{"formula": "Sc3AlO6", "sg": "R3", "case": "neutral Sc-on-Al antisite, 40-atom cell, from the pure elements", "xc": "GGA-PBEsol", "defect formation energy [eV]": -1.29}
{"formula": "monoclinic indium aluminum antimonide (In3Al2Sb5)", "sg": "Cm", "xc": "GGA-PBEsol", "a-axis length [angstrom]": 7.794, "lattice parameter b [angstrom]": 4.526, "c-axis lattice parameter [angstrom]": 18.56, "calculated density [g/cm³]": 5.159, "avg. NN distance rNN [angstrom]": 2.733, "mean In–neighbor distance (4 nearest neighbors) [angstrom]": 2.796}
{"formula": "orthorhombic strontium calcium germanide (SrCaGe)", "sg": "Pnma", "case": "(001) surface plane, 9.2 Å film", "xc": "GGA-PBE", "γ_surf [J m⁻²]": 0.59}
{"formula": "monoclinic indium gallium phosphide (InGa2P3)", "sg": "Cm", "case": "Ge_P (next to 3 Ga and 1 In), under -3.6% of biaxial strain in the (11-20) plane ({110} on the underlying cubic axes), 1 in 12", "xc": "r²SCAN", "computed largest energy gap near the Fermi level [eV]": 0.856, "computed HOMO-LUMO gap [eV]": 0.000}
{"formula": "orthorhombic LaYRe4Si2C2", "sg": "Amm2", "xc": "PET-OMat-S (machine-learned potential)", "atomic volume [Å³ per atom]": 16.1}
{"formula": "HfZrSe2Te2", "sg": "P2/m", "case": "sheet, 1 layer", "xc": "PBE+D3(BJ)", "density of states within about 0.2 eV of the Fermi energy [states/eV per atom]": 0.192}
{"formula": "trigonal magnesium cadmium telluride (MgCdTe2)", "sg": "P3m1", "case": "(11-20) surface plane, 4.6 Å film", "xc": "HSE06@PBE", "ionization potential (IP) [eV]": 6.29}
{"formula": "orthorhombic As2O3", "sg": "Fdd2", "case": "ultrathin sheet, 1 layer", "xc": "r²SCAN+rVV10", "remark": "doubtful: it includes the strain energy of another functional's geometry", "E_form [eV atom⁻¹]": -1.27}
{"formula": "tetragonal manganese antimonide (Mn2Sb)", "sg": "P4/nmm", "experiment": "volume 18.17 Å³/atom (diffraction)", "xc": "MACE-MPA-0 (machine-learned potential)", "remark": "not the ground state", "atomic volume [Å³ per atom]": 16.7}
{"formula": "Hf3Ge2", "sg": "P4/mbm", "case": "neutral Ge vacancy, 30-atom cell", "xc": "GGA-PBEsol", "average outward relaxation of the first-neighbor shell around the defect [angstrom]": -0.025, "largest atomic shift in the host crystal [angstrom]": 0.070}
{"formula": "orthorhombic cobalt nickel silicide (CoNi2Si6)", "sg": "Immm", "case": "As_Si (next to 2 Co and 2 Ni), 1 in 24", "xc": "r²SCAN", "density of states within about 0.4 eV of the Fermi energy [states/eV per atom]": 0.168}
{"formula": "rhombohedral potassium chromium sulfide (KCrS2)", "sg": "R-3m", "case": "(11-20) surface plane, 7.2 Å film", "xc": "GGA-PBEsol", "maximum atom-resolved spin moment [Bohr magnetons]": 2.802}